Simulation summary

DFT-HSE06 gives Hf$_{3}$Zr$_{3}$PtSb$_{2}$ (space group P$\bar{6}$2m) (+1% biaxial strain in the (0001) plane) a calculated band gap of 0.0 eV.
DFT-HSE06 gives Sc$_{2}$CuInO$_{5}$ (space group P3m1) (at 9 GPa) a calculated band gap of 0.3 eV.
DFT-r2SCAN gives C$_{10}$H$_{18}$Br$_{2}$N$_{4}$S$_{2}$Sn (space group P$\bar{1}$) (at 2 GPa) a calculated band gap of 3.8 eV.
optB88-vdW gives CS$_{2}$ (space group P4$_{2}$/mnm) a calculated band gap of 2.7 eV.
HLE17 gives Sn$_{2}$GeSeTe$_{2}$ (space group P3m1) (-3% biaxial strain in the (0001) plane) a calculated band gap of 0.5 eV.
DD-RSH-CAM predicts that C$_{7}$H$_{9}$NO$_{2}$S (space group P1) (at 1 GPa) has a calculated band gap of 6.9 eV.
sX-LDA predicts that Al2NP (space group R3m) has a calculated band gap of 0.0 eV.
DFT (LDA) predicts that BaAs$_{2}$Cl$_{8}$ (space group C2/m) has a calculated band gap of 2.6 eV.
DFT-HSE06 predicts that In$_{2}$BP$_{2}$As (space group Cm) has a calculated band gap of 0.7 eV.
rVV10 predicts that Hf$_{3}$V$_{4}$N$_{7}$ (space group C2/m) has a calculated band gap of 0.0 eV.
In the lab, PbHfO3 (perovskite, Pbam) shows a band gap of 3.4 eV (optical measurement). DFT-HSE06 predicts that PbHfO$_{3}$ (space group Ima2) has a calculated band gap of 3.2 eV.
DFT-HSE06 predicts that PbSn$_{2}$Se$_{3}$ (space group Immm) (+1.5% biaxial strain in the (001) plane) has a calculated band gap of 0.0 eV.